First-principles data

sX-LDA predicts that ZnPbF6 (R-3, rhombohedral) has a computed smallest valence-to-conduction band gap at the same k-point of 4.447 eV.
LDA predicts that Na2CN2 (010) (C2/m, monoclinic) (9.9 Å slab) has a computed smallest valence-to-conduction band gap at the same k-point of 2.649 eV.
HSE predicts that ordered In0.6Ga0.4As0.8Sb0.2 (11-20) (R3m, rhombohedral) (8.5 Å slab) has a computed smallest valence-to-conduction band gap at the same k-point of 1.523 eV.
HISS predicts that Ba3ZnN2O (110) (P4/mmm, tetragonal) (5.7 Å slab) has a computed smallest valence-to-conduction band gap at the same k-point of 1.749 eV.
HSE predicts that ordered NaCl0.8Br0.2 (010) (C2/m, monoclinic) (6.0 Å slab) has a computed smallest valence-to-conduction band gap at the same k-point of 4.990 eV.
HSE gives K3BiO4 (010) (P-1, triclinic) (12.3 Å slab) a computed smallest valence-to-conduction band gap at the same k-point of 2.883 eV.
GW (G₀W₀@r2SCAN) gives Li2BaGeO4 (I-42m, tetragonal) a computed smallest valence-to-conduction band gap at the same k-point of 6.208 eV.
HSE gives a film with its surfaces parallel to the (100) planes of Li5CuO4 (with a thickness of about 10 Å, orientation given in the ordered crystal's own axes) a computed smallest valence-to-conduction band gap at the same k-point of 2.801 eV.
In the lab, WSSe (alloy, P63/mmc) shows an optical gap of 1.77 eV (1 layer, micro-photoluminescence peak). HSE06+D3(BJ) predicts that a free-standing 2D crystal of WSSe (Pmma, orthorhombic) (4L) has a computed smallest valence-to-conduction band gap at the same k-point of 1.926 eV and a hole effective mass (harmonic mean over directions) of 0.727 m0.
HSE gives Rb4HfTe4 (I-42m, tetragonal) a computed smallest valence-to-conduction band gap at the same k-point of 3.184 eV.
HISS predicts that ordered LaAs0.5Sb0.5 (11-20) (P63/mmc, hexagonal) (11.0 Å slab) (remark: doubtful: the gap is so narrow that the bands may be crossed or inverted) has a computed smallest valence-to-conduction band gap at the same k-point of 0.356 eV.
In the lab, bulk SiBiTe3 (R-3) shows a band gap of 0.25 eV (infrared absorption edge). HSE06+D3 predicts that a free-standing 2D crystal of SiBiTe3 (R-3, rhombohedral) (3L) has a computed smallest valence-to-conduction band gap at the same k-point of 1.579 eV and a hole effective mass (harmonic mean over directions) of 0.732 m0.
HISS predicts that a film with its surfaces parallel to the (010) planes of CaPb2Te3 (about 10 Å thick, with strontium in place of the outermost calcium) has a computed smallest valence-to-conduction band gap at the same k-point of 1.982 eV.
GW (G₀W₀@PBE) predicts that Y2Se3 (C2/c, monoclinic) has a computed smallest valence-to-conduction band gap at the same k-point of 2.319 eV.
PBE0@PBE predicts that a free-standing 2D crystal of InGa2TeSe2 (Cm, monoclinic) (2L) has a computed smallest valence-to-conduction band gap at the same k-point of 2.396 eV.
rSCAN predicts that RuPS (100) (P21/c, monoclinic) (16.0 Å slab) has a computed smallest valence-to-conduction band gap at the same k-point of 0.733 eV.
HSE03+SOC gives BaZnSe2 (101) (P42/m, tetragonal) (4.3 Å slab) a computed smallest valence-to-conduction band gap at the same k-point of 2.769 eV.
r2SCAN+rVV10 gives the (010) surface of BaCaO2 (Pnma) (9.2 Å film) a computed smallest valence-to-conduction band gap at the same k-point of 1.593 eV.
HSE predicts that Sr2MgSb2 (Cmc21) has a computed smallest valence-to-conduction band gap at the same k-point of 1.671 eV and a hole effective mass (harmonic mean over directions) of 0.433 m0.
HSE predicts that the (010) surface of LaSbP2 (Cm) (7.9 Å film) (remark: doubtful: the cells may differ in a second way, such as a distortion that only some of them made, so their differences needn't come from the stated change) has a computed smallest valence-to-conduction band gap at the same k-point of 0.443 eV.
HISS+SOC predicts that a film with its surfaces parallel to the (110) planes of ordered In0.5Ga0.5As (about 8 Å thick, with phosphorus in place of the outermost arsenic) has a computed smallest valence-to-conduction band gap at the same k-point of 2.085 eV.
HSE gives CsIrS2 (P63/mmc, hexagonal) a computed smallest valence-to-conduction band gap at the same k-point of 2.384 eV.
In experiments on bulk Si (phase not stated), the smallest direct gap is 3.4 eV (4.2 K, at the Γ point). GGA-PBEsol gives the (10-11) surface of hexagonal diamond Si (P63/mmc) (13.2 Å film, hydrogen-capped) a computed smallest valence-to-conduction band gap at the same k-point of 0.896 eV.
HSE predicts that Cs2MgI4 (100) (I4/mmm, tetragonal) (8.7 Å slab) has a computed smallest valence-to-conduction band gap at the same k-point of 3.818 eV.